Computed values

At the revPBE+D3 level, Heusler Rh2MnGe (Fm-3m) shows a formation energy of -0.51 eV/atom.
Experimentally, InTe (Fm-3m) has a volume of 29.22 Å³/atom (diffraction). According to optB86b-vdW, indium monotelluride (Fm-3m, #225) has a volume of 30.2 Å³/atom.
According to r2SCAN+rVV10, sodium ditungstate (Cmce, #64) has a cohesive energy of 5.89 eV per atom.
According to rev-vdW-DF2, Na3Sn2ClF6 (R-3c) has a formation energy of -2.49 eV/atom.